DFT results

Calculations on Mg<sub>2</sub>ZrGeO<sub>6</sub> [Pmm2, orthorhombic] with PBEsol yield a volumetric mass density of 4.046 g cm⁻³, an average nearest-neighbour interatomic distance of 1.902 Å, a unit-cell parameter a of 3.718 Å, a b lattice parameter of 7.259 Å, a c-axis lattice parameter of 4.691 Å and an average nearest-neighbor distance at the 5-coordinate Ge site of 1.862 Å.
Calculations on SnSi<sub>2</sub>Ge<sub>3</sub> [C222<sub>1</sub>, orthorhombic] with PBEsol yield a volumetric mass density of 4.626 g cm⁻³, an average nearest-neighbour interatomic distance of 2.444 Å, a unit-cell parameter a of 5.742 Å, a b lattice parameter of 17.14 Å and a c-axis lattice parameter of 5.730 Å.
Calculations on NiAuZn2Ge2 [R3m] with PBEsol yield a volumetric mass density of 8.960 g cm⁻³, an average nearest-neighbour interatomic distance of 2.419 Å, a unit-cell parameter a of 4.046 Å, a c-axis lattice parameter of 20.86 Å and an average nearest-neighbor distance at the 8-coordinate Ni site of 2.423 Å.
Calculations on intermetallic CuFeNi<sub>6</sub> [Cmmm, orthorhombic] with PBEsol yield a volumetric mass density of 9.256 g cm⁻³, an average nearest-neighbour interatomic distance of 2.451 Å, a unit-cell parameter a of 6.971 Å, a b lattice parameter of 13.95 Å, a c-axis lattice parameter of 3.479 Å and an average nearest-neighbor distance at the 12-coordinate Cu site of 2.471 Å.
With PBE+D3(BJ), we obtain for 1T-NiTe2 [P-3m1] a volumetric mass density of 7.990 g cm⁻³, an average nearest-neighbour interatomic distance of 2.575 Å, a unit-cell parameter a of 3.836 Å, a c-axis lattice parameter of 5.119 Å and a d<sub>min</sub>(Ni–any atom) of 2.575 Å. Measurements on it find a density of 7.74 g/cm³ (melonite, calculated from cell) and a = 3.86, c = 5.28 Å (C6).
Calculations on Sn2SeTe [R-3m] with PBE yield a volumetric mass density of 6.092 g cm⁻³, an average nearest-neighbour interatomic distance of 3.083 Å, a unit-cell parameter a of 4.410 Å, a c-axis lattice parameter of 21.56 Å and an average nearest-neighbor distance at the 6-coordinate Sn site of 3.118 Å.
With PBE, we obtain for barium nickel bismuth oxide (BaNi<sub>2</sub>Bi<sub>2</sub>O) [P4/mmm, tetragonal] (remark: doubtful) a volumetric mass density of 8.926 g cm⁻³, an average nearest-neighbour interatomic distance of 2.560 Å, a unit-cell parameter a of 4.433 Å, a c-axis lattice parameter of 6.519 Å and an average nearest-neighbor distance at the 2-coordinate Ni site of 2.217 Å.
Calculations on ordered Cs<sub>0.5</sub>Na<sub>0.5</sub>I [P-3m1, trigonal] with PBE yield a volumetric mass density of 3.684 g cm⁻³, an average nearest-neighbour interatomic distance of 3.486 Å, a unit-cell parameter a of 4.925 Å, a c-axis lattice parameter of 8.790 Å and an average nearest-neighbor distance at the 6-coordinate Na site of 3.364 Å.
With r2SCAN, we obtain for barium niobium tin oxide (Ba<sub>2</sub>NbSnO<sub>6</sub>) [I4/m, tetragonal] a volumetric mass density of 6.505 g cm⁻³, an average nearest-neighbour interatomic distance of 2.183 Å, a unit-cell parameter a of 5.926 Å, a c-axis lattice parameter of 8.464 Å and an average nearest-neighbor distance at the 8-coordinate Ba site of 2.882 Å.
With PBEsol, we obtain for intermetallic TiMo [R-3m, rhombohedral] a volumetric mass density of 7.615 g cm⁻³, an average nearest-neighbour interatomic distance of 2.658 Å, a unit-cell parameter a of 2.996 Å, a c-axis lattice parameter of 12.11 Å and an average nearest-neighbor distance at the 6-coordinate Ti site of 2.658 Å.
With PBEsol, we obtain for lead magnesium sulfide (PbMg<sub>3</sub>S<sub>4</sub>) [R3m, rhombohedral] a volumetric mass density of 3.389 g cm⁻³, an average nearest-neighbour interatomic distance of 2.491 Å, a unit-cell parameter a of 4.045 Å, a c-axis lattice parameter of 42.35 Å and an average nearest-neighbor distance at the 4-coordinate Mg site of 2.458 Å.
Calculations on L12 LuAl<sub>3</sub> with PBE yield a volumetric mass density of 5.769 g cm⁻³, an average nearest-neighbour interatomic distance of 2.964 Å, a unit-cell parameter a of 4.192 Å and an average nearest-neighbor distance at the 12-coordinate Lu site of 2.964 Å. In the lab, it shows a = 4.19 Å.
With r²SCAN+D3(BJ), we obtain for HgI [Fm-3m] a volumetric mass density of 8.198 g cm⁻³, an average nearest-neighbour interatomic distance of 3.213 Å, a unit-cell parameter a of 6.426 Å and a d<sub>min</sub>(Hg–any atom) of 3.213 Å. Experiment gives HgI (tetragonal, I4/mmm) a density of 7.7 g/cm³.
Calculations on intermetallic Ni<sub>3</sub>Fe [Fm-3m, cubic] with PBEsol yield a volumetric mass density of 9.015 g cm⁻³, an average nearest-neighbour interatomic distance of 2.403 Å, a unit-cell parameter a of 5.549 Å and a d<sub>min</sub>(Ni–any atom) of 2.403 Å.
Calculations on intermetallic Pt<sub>3</sub>Zn<sub>3</sub>In<sub>2</sub> [Pmm2, orthorhombic] with PBEsol yield a volumetric mass density of 13.07 g cm⁻³, an average nearest-neighbour interatomic distance of 2.672 Å, a unit-cell parameter a of 4.242 Å, a b lattice parameter of 5.708 Å and a mean first-shell distance at the In site of 2.864 Å.
Calculations on intermetallic RhAl<sub>3</sub> [P4/mmm, tetragonal] with PBE yield a volumetric mass density of 4.979 g cm⁻³, an average nearest-neighbour interatomic distance of 2.660 Å, a unit-cell parameter a of 2.855 Å, a c-axis lattice parameter of 7.521 Å and an average nearest-neighbor distance at the 12-coordinate Rh site of 2.681 Å.
Calculations on CdZnSSe [R3m, rhombohedral] with PBEsol yield a volumetric mass density of 5.115 g cm⁻³, an average nearest-neighbour interatomic distance of 2.439 Å, a unit-cell parameter a of 4.016 Å, a c-axis lattice parameter of 20.14 Å and an average nearest-neighbor distance at the 4-coordinate Zn site of 2.414 Å.
With PBEsol, we obtain for double perovskite Ba<sub>2</sub>ScTaO<sub>6</sub> [Fm-3m, cubic] (P4/mmm chemical order, 100% hetero-pairs) a volumetric mass density of 7.189 g cm⁻³, an average nearest-neighbour interatomic distance of 2.187 Å and a unit-cell parameter a of 8.199 Å. As measured, Ba2ScTaO6 (Fm-3m) has a = 8.231 Å (X-ray powder diffraction).
With PBEsol, we obtain for NaSbTe<sub>2</sub> [R-3m, rhombohedral] a volumetric mass density of 5.375 g cm⁻³, an average nearest-neighbour interatomic distance of 3.100 Å, a unit-cell parameter a of 4.358 Å, a c-axis lattice parameter of 22.54 Å and a d<sub>min</sub>(Na–any atom) of 3.225 Å. In the lab, NaSbTe2 (cubic, Fm-3m) shows a density of 5.24 g/cm³ (calculated from lattice parameters; quenched, metastable).
Calculations on bcc iridium with PBEsol yield a volumetric mass density of 21.85 g cm⁻³, an average nearest-neighbour interatomic distance of 2.667 Å, a unit-cell parameter a of 3.080 Å and a d<sub>min</sub>(Ir–any atom) of 2.667 Å. Experiment gives Ir (fcc, Fm-3m) a density of 22.42 g/cm³ (293 K).
With PBEsol, we obtain for magnesium manganese zinc oxide (Mg<sub>3</sub>MnZn<sub>2</sub>O<sub>6</sub>) [P3m1, trigonal] (remark: not the ground state) a volumetric mass density of 4.068 g cm⁻³, an average nearest-neighbour interatomic distance of 1.982 Å, a unit-cell parameter a of 3.280 Å, a c-axis lattice parameter of 15.53 Å and an average nearest-neighbor distance at the 4-coordinate Mn site of 2.015 Å.
Calculations on ordered CdS<sub>0.75</sub>Se<sub>0.25</sub> [P3m1, trigonal] with PBEsol yield a volumetric mass density of 5.056 g cm⁻³, an average nearest-neighbour interatomic distance of 2.539 Å, a unit-cell parameter a of 4.171 Å, a c-axis lattice parameter of 13.62 Å and an average nearest-neighbor distance at the 4-coordinate Cd site of 2.555 Å.
Calculations on P<sub>2</sub>O<sub>2</sub>Se [I4/mmm, tetragonal] with PBEsol yield a volumetric mass density of 4.703 g cm⁻³, an average nearest-neighbour interatomic distance of 2.178 Å, a unit-cell parameter a of 3.412 Å, a c-axis lattice parameter of 10.49 Å and an average nearest-neighbor distance at the 22-coordinate Se site of 3.139 Å.
Calculations on strontium titanium tin oxide (Sr<sub>2</sub>TiSnO<sub>6</sub>) [P4/mmm, tetragonal] with r2SCAN yield a volumetric mass density of 5.714 g cm⁻³, an average nearest-neighbour interatomic distance of 2.138 Å, a unit-cell parameter a of 5.638 Å, a c-axis lattice parameter of 4.002 Å and an average nearest-neighbor distance at the 6-coordinate Ti site of 1.965 Å.